Rh<sub>5</sub>Zn<sub>4</sub>Si (101) surface in No. 123, t<sub>film</sub> = 11.6 Å
functional: hybrid DFT (HSE06)
calculated band gap: 0.00 eV

In2AsSb in I-42d, (110) surface, 11.2 Å film
functional: DFT (PBEsol)
calculated smallest direct gap: 0.616 eV
experiment: InAs0.50Sb0.50 (alloy, zinc blende, F-43m): band gap = 0.11 eV (film, 5 K, magneto-infrared transmission)

In<sub>5</sub>GaSb<sub>6</sub> in No. 8, Bi<sub>Sb</sub> (site 4 of 6), 1-in-18 replacement
functional: DFT (PBEsol)
substitution energy: 0.32 eV

Zr2TaGe2 in P4/mbm, (100) surface, 10.4 Å film
functional: N12
work function: 3.49 eV

ordered Mg<sub>0.5</sub>Zn<sub>0.5</sub>La in No. 123
functional: DFT (r2SCAN)
lattice constant a: 3.833 Å
lattice constant c: 7.852 Å

Ta2Nb in P-3m1, (10-10) surface, 8.0 Å film
functional: DFT (r2SCAN)
work function: 3.87 eV

WMoS<sub>3</sub>Te in No. 6, neutral Te<sub>Mo</sub> (next to 5 S and 1 Te), supercell size: 24 atoms, reference: pure elements
functional: HSE06+D3(BJ)
remark: doubtful: it includes the strain energy of another functional's geometry
formation energy: 5.86 eV

Ta<sub>2</sub>Nb<sub>4</sub>CN<sub>5</sub> in No. 187, P<sub>N</sub> (site 1 of 3), 1-in-20 replacement
functional: DFT (r2SCAN)
density of states within about 0.4 eV of the Fermi level: 0.291 states/eV per atom